[PBE0@PBE] wurtzite aluminium phosphide (P63mc, No. 186): calculated smallest direct gap = 3.812 eV; vs observed: AlP (zincblende, F-43m): smallest direct gap = 3.63 eV (at zone centre, extrapolated to 0 K)
[PBEsol] Bi2SeTe2, two-dimensional (2D) nanosheet, in-plane ε_xx = ε_yy = -1%: electron affinity = 4.43 eV
[PBE] cubic O6PbSbTa (F-43m, No. 216): volume = 14.0 Å³ per atom
[PBE] orthorhombic NbO6SbSr2 (Pmm2, No. 25): density of states within about 0.2 eV of the Fermi level = 0.156 states/eV per atom
[PBE] MgCdZnO3 (P3m1): hole mass (harmonic mean over directions) = 0.498 m_e
[PBEsol] orthorhombic N8Nb7Ta (Pmm2, No. 25), uniaxially strained by +3% along [010]: volume = 10.6 Å³ per atom
[PBE0@PBE] trigonal PbSe2Zn (P3m1, No. 156), external pressure of 4 GPa: calculated smallest direct gap = 2.504 eV
[PBE0] wurtzite cadmium telluride (P63mc, No. 186): calculated smallest direct gap = 2.015 eV; vs observed: CdTe (P63mc): band gap = 1.47 eV (film, UV-Vis absorption)
[SevenNet-0 (machine-learned potential)] Ce2NiZrO6 (Fm-3m): lowest optical phonon at the zone centre (negative if imaginary) = -294.8 cm⁻¹
[rev-vdW-DF2] tolbachite (cupric chloride): volume = 21.4 Å³ per atom; vs observed: volume = 21.92 Å³/atom (diffraction)
[PBE] Hf2Zr4Ni3Pt3Ge6 (P-4m2), +2.25% shear strain between [100] and [001] (remark: doubtful: it includes the strain energy of another functional's geometry): energy relative to the unstrained cell = 2.451 meV/atom
[r2SCAN] SrPbZr2O6 (Pmm2): density = 6.565 g/cm³, mean distance to the nearest neighbour = 2.152 Å, lattice constant a = 4.129 Å, lattice constant b = 8.298 Å, lattice constant c = 4.232 Å, mean distance from the Sr site to its 4 nearest neighbours = 2.721 Å
[r2SCAN] Ru4Co3 (R3), at 10 GPa: density of states within about 0.2 eV of the Fermi level = 1.239 states/eV per atom
[PBEsol] monoclinic HgS3Se2Zn4 (Cm, No. 8) (remark: doubtful: the gap is so narrow that the bands may be inverted): hole mass (harmonic mean over directions) = 0.185 m_e
[PBE0@PBE] tetragonal C5Si4Sn (I-4, No. 82), external pressure of 6 GPa: calculated smallest direct gap = 3.643 eV
[BLYP] orthorhombic Ni3Rb2S4 (Fmmm, No. 69), uniaxially strained by -2.25% along [010]: calculated smallest direct gap = 0.977 eV
[PET-OMat-S (machine-learned potential)] monoclinic C2SiTi (Cm, No. 8), biaxially strained by +2.4% in the (001) plane: energy relative to the unstrained cell = 13.24 meV/atom, mean in-plane stress, positive in tension = 7.247 GPa
[PBE] tetragonal LiNiP (P4/nmm, No. 129): volume = 13.5 Å³ per atom
[PBE+D3(BJ)] trigonal Mo4SSe5Te2 (P3m1, No. 156), biaxially strained by +1.6% in the (0001) plane: calculated smallest direct gap = 0.868 eV
[PET-OMat-S+D3(BJ) (machine-learned potential)] monoclinic AlAs3B5N3 (C2, No. 5): volume = 16.3 Å³ per atom
[PBE] GaAl5PAs5 (P3m1), -2.25% biaxial strain in the (0001) plane: density of states within about 0.4 eV of the Fermi level = 0.294 states/eV per atom, energy relative to the unstrained cell = 8.905 meV/atom, mean in-plane stress, positive in tension = -3.183 GPa
[PBE] antiperovskite Cr3GaN (Pm-3m, No. 221), uniaxially strained by +1.5% along [111]: lattice constant a = 3.829 Å, density = 7.095 g/cm³, mean distance to the nearest neighbour = 2.069 Å, shortest distance from Cr to its first shell of neighbours = 1.914 Å, longest distance from Cr to its first shell of neighbours = 1.914 Å, mean transverse strain = -0.500 %; vs observed: unstrained Cr3GaN (cubic, Pm-3m): a = 3.868 Å
[PBE] Ta2ZrN3 (P-62m): formation energy = -1.24 eV per atom
[PBE] orthorhombic O6Pb2RuZr (Pmm2, No. 25): volume = 13.8 Å³ per atom